TaVO5 (P2/m), on the lattice of TaNbO5 | DFT-LDA | calculated band gap: 0.76 eV
Ta<sub>5</sub>NbC<sub>6</sub> (Pmmm, No. 47), (001)-plane biaxial strain: -1.5% | DFT (PBE) | lattice constant a: 3.115 Å | lattice constant b: 4.416 Å | lattice constant c: 9.593 Å | density: 13.46 g/cm³ | mean distance to the nearest neighbour: 2.208 Å | shortest distance from C to its first shell of neighbours: 2.208 Å
Ta<sub>2</sub>VTiSi<sub>4</sub> (Pmm2, No. 25), [010]–[001] shear strain: +6.75% | PET-OMat-S (machine-learned potential) | energy relative to the unstrained cell: 22.73 meV/atom | shear stress: 7.182 GPa
SrMn<sub>3</sub>O<sub>7</sub> (Pmmn, No. 59) | r2SCAN meta-GGA | largest spin moment on one atom: 2.770 μB
hexagonal diamond silicon | DFT (PBEsol) | volume: 20.3 Å³/atom [measured: Si (Fd-3m): volume 20.02 Å³/atom (diffraction)]
InTe (indium monotelluride) (C2/m, No. 12) | PBE+D3(BJ) | lattice constant a: 12.38 Å | lattice constant b: 4.455 Å | lattice constant c: 4.714 Å | density: 6.593 g/cm³ | mean distance to the nearest neighbour: 2.880 Å | β of the conventional cell: 110.1 ° [measured: InTe (I4/mcm): density 6.29 g/cm³ (298 K)]
ordered Mg<sub>0.4</sub>Cd<sub>0.6</sub>Te (R3m, No. 160), -2% strain applied along the [0001] axis | r2SCAN meta-GGA | lattice constant a: 4.641 Å | lattice constant c: 55.22 Å | density: 4.953 g/cm³ | mean distance to the nearest neighbour: 2.800 Å | shortest distance from Cd to its first shell of neighbours: 2.821 Å | longest distance from Cd to its first shell of neighbours: 2.834 Å
KLaHf2O6 (P4/mmm) | MACE-MPA-0 (machine-learned potential) | shear modulus (Hill average): 89.50 GPa | Young's modulus (Hill average): 228.9 GPa | elastic constant C11: 311.1 GPa | elastic constant C12: 84.90 GPa | elastic constant C13: 105.3 GPa | elastic constant C33: 342.9 GPa